DFT results

Within rev-vdW-DF2, iron selenide (FeSe) (Cmme) (uniaxial [010] strain of +1.5%) is found to have a volume of 18.5 Å³/atom. In the lab, unstrained FeSe (P4/nmm) shows a volume of 19.68 Å³/atom (293 K, diffraction). Within SevenNet-l3i5 (machine-learned potential), CSi2O6 (C222) is found to have a volume of 11.8 Å³/atom. Al1 Co1 Sb1 Zr6 (P-6) was studied in MACE-MPA-0 (machine-learned potential), where its volume equals 20.6 Å³/atom. Au1 Bi1 (P4/mmm) was studied in PET-OMat-S (machine-learned potential), where its volume equals 24.1 Å³/atom. Within SevenNet-l3i5 (machine-learned potential), Ba1 Bi2 Mn2 (I4/mmm) (under biaxial strain of +2.4% in the (100) plane) is found to have a volume of 30.0 Å³/atom. Within GGA-PBE, As1 Bi1 Zn3 (Cmme) is found to have a volume of 24.3 Å³/atom. C4 Ge1 Pb5 (R3m) was studied in PW91, where its volume equals 22.5 Å³/atom. Te2Se7 (P1) was studied in GGA-PBEsol, where its volume equals 25.6 Å³/atom. Mg1 S4 Zn3 (P3m1) (under biaxial strain of +1% in the (0001) plane) was studied in GGA-PBEsol, where its volume equals 20.3 Å³/atom. Within rVV10, Mg1 S2 Sn1 (P4/mmm) is found to have a volume of 22.2 Å³/atom. rutile TaO2 (P42/mnm) (at 6 GPa) was studied in PET-OMAD-S (machine-learned potential), where its volume equals 11.4 Å³/atom. In the lab, TaO2 (I41/a) at ambient pressure shows a volume of 11.31 Å³/atom (diffraction). Cu1 Ir2 Ni1 (I4/mmm) was studied in SCAN, where its volume equals 12.3 Å³/atom. Within PET-OMat-S (machine-learned potential), Al8NAs4Sb3 (P3m1) (at 1 GPa) is found to have a volume of 23.8 Å³/atom. Within GGA-PBEsol, Ge5S2Se3 (C2/m) is found to have a volume of 20.4 Å³/atom. Within EAM (force field), Ag1 W2 (Fmmm) (uniaxial [100] strain of +1.5%) is found to have a volume of 16.9 Å³/atom. Within PBE+D3(BJ), Mo1 S2 Te2 W1 (P-6m2) (uniaxial [0001] strain of -1%) is found to have a volume of 20.2 Å³/atom. Ge2 S1 Se1 Ti2 (P4mm) was studied in DFT-LDA, where its volume equals 15.6 Å³/atom. Within GGA-PBEsol, Al1 B1 N2 (P3m1) (uniaxial [0001] strain of -1.2%) is found to have a volume of 8.2 Å³/atom. C3 Hf1 N3 Ti5 (Cm) (under biaxial strain of +3.6% in the (100) plane) was studied in GFN1-xTB (tight binding), where its volume equals 10.3 Å³/atom. Nb1 Si6 W2 (C222) (uniaxial [100] strain of +1%) was studied in PET-OMAD-S (machine-learned potential), where its volume equals 13.7 Å³/atom. Within WC, K1 Na1 Te1 (Pnma) is found to have a volume of 33.3 Å³/atom. Experimentally, it has a volume of 33.78 Å³/atom (diffraction). Within MACE-MPA-0 (machine-learned potential), Pb3 Se1 Te2 (P-3m1) is found to have a volume of 33.6 Å³/atom. Within PBE+D3(BJ), Ag1 Li1 Se1 (P4/nmm) (under biaxial strain of -2% in the (001) plane) is found to have a volume of 17.1 Å³/atom. Within MACE-MPA-0+D3(BJ) (machine-learned potential), Br1 Cl1 V1 (Cm) (uniaxial [100] strain of -1%) is found to have a volume of 22.9 Å³/atom. Hf1 O6 Si1 Zr1 (P2) was studied in GGA-PBEsol, where its volume equals 20.7 Å³/atom. C1 La1 Lu1 O1 (R3m) was studied in GGA-PBE, where its volume equals 16.7 Å³/atom. Within SevenNet-l3i5 (machine-learned potential), cadmium stannate (Cd2SnO4) (Fd-3m) is found to have a volume of 14.5 Å³/atom. In the lab, Cd2SnO4 (Pbam) shows a volume of 12.51 Å³/atom (diffraction). Within EAM (force field), FePd6Au (P4/mmm) (+1% biaxial strain in the (110) plane) is found to have a volume of 14.8 Å³/atom. Bi4 Cd1 Cu1 Ga4 (C222) (at 4.5 gigapascals) was studied in SevenNet-0 (machine-learned potential), where its volume equals 23.8 Å³/atom. HfZrNi2Si4 (Pm) (+3% biaxial strain in the (001) plane) was studied in DFT-LDA, where its volume equals 14.0 Å³/atom. Within vdW-DF-cx, Pb1 Sn1 Te2 (P4/mmm) is found to have a volume of 33.4 Å³/atom. Within GGA-PBEsol, Si4 Ti1 Zr1 (Amm2) (at 8 gigapascals) is found to have a volume of 14.4 Å³/atom.